Calculated properties

rock-salt SiC [No. 225] was studied in GGA-PBE, where its average DOS within approximately ±0.2 eV of the Fermi level equals 0.155 states/eV per atom, its average band velocity magnitude at EF equals 4.992 10⁵ m/s and its relative energy E_rel (reference: P63mc structure) equals 746.0 meV atom⁻¹.

Within GGA-PBEsol, Pb3 Zr1 [No. 139] is found to have an average DOS within approximately ±0.2 eV of the Fermi level of 0.617 states/eV per atom, an elastic constant C11 of 79.58 GPa, an elastic constant C12 of 96.48 GPa, an elastic constant C13 of 44.43 GPa, an elastic constant C33 of 95.81 GPa and an elastic constant C44 of 5.05 GPa.

Fe1 Pt1 [No. 123] was studied in BLYP, where its magnetic moment equals 1.46 μB per atom. Experiment gives Fe0.5Pt0.5 (alloy, Fm-3m) a saturation moment per atom of 1.48 μB (4.2 K, magnetization).

Within revTPSS, zinc-blende SiGe (at a pressure of 4 GPa) (remark: without LO-TO splitting) is found to have an ω_max(Γ) of 428 1/cm. When Si0.5Ge0.5 (diamond-type random alloy, Fd-3m) is measured, the highest zone-centre phonon is 490 cm⁻¹ (film, 300 K, Raman scattering).

Al1 In3 N6 Sc2 [No. 47] was studied in PET-MAD-S 1.6 (machine-learned potential), where its V/N equals 11.5 Å³/atom.

Within rev-vdW-DF2, β-SiBr4 (at a pressure of 1.5 GPa) is found to have an average electron effective mass of 0.57 m_0.

Within SevenNet-l3i5 (machine-learned potential), La1 Nd1 O3 [No. 156] is found to have a polycrystalline shear modulus in the Voigt-Reuss-Hill approximation of 34.13 GPa, a modulus of elasticity (Hill average) of 93.34 GPa, an elastic constant C11 of 200.3 GPa, an elastic constant C12 of 120.8 GPa, an elastic constant C13 of 79.61 GPa and an elastic constant C33 of 136.6 GPa.

Cu1 Rh2 Se4 [No. 227] ((110)-plane biaxial strain: +1%) was studied in GGA-PBEsol, where its mass density equals 7.225 g/cc, its mean nearest-neighbor separation equals 2.409 angstrom, its minimum distance from Rh to its nearest neighbors equals 2.468 angstrom, its largest Rh–ligand distance in the first coordination shell equals 2.474 angstrom and its strain component in the direction normal to (110) equals -1.366 %.